Calculated properties

Task: estimate the N12-SX result for LiO₄Se (space group P-1).
Answer: computed smallest direct gap 5.286 eV

Q: What does HSE06+D3 give for H5NCl2 (space group Imm2) (+1.8% shear strain between [010] and [001])?
A: The computed smallest direct gap is 6.833 eV, the energy relative to the unstrained cell is 0.035 meV/atom and the shear stress is 0.041 GPa.

Task: estimate the r2SCAN+D4 result for As₂Bi₄Se₃ (space group P-3m1) (-0.75% uniaxial deformation along [1-100]).
Answer: computed smallest direct gap 0.624 eV

Q: What does HSE06@PBE give for Pb₂SeTe (space group P4/nmm)?
A: The computed smallest direct gap is 0.692 eV.
Measurements on PbSe0.5Te0.5 (alloy, Fm-3m) find a band gap of 0.3 eV (300 K, optical gap).

Task: estimate the HSE result for Mg2ZrPbO6 (space group R3) (+1% biaxial strain in the (0001) plane).
Answer: computed smallest direct gap 4.063 eV, hole mass (harmonic mean over directions) 2.081 m_e, energy relative to the unstrained cell 2.188 meV/atom and mean in-plane stress, positive in tension 3.259 GPa

Q: What does GGA-PBEsol give for Ag₃AsO₃ (space group R3c)?
A: The computed smallest direct gap is 2.140 eV.

Task: estimate the GW (G0W0@HSE06) result for Li2AuTaSe2S2 (space group Fmm2).
Answer: computed smallest direct gap 2.334 eV

Task: estimate the HSE result for B₂GaN₂P (space group P3m1).
Answer: computed smallest direct gap 1.320 eV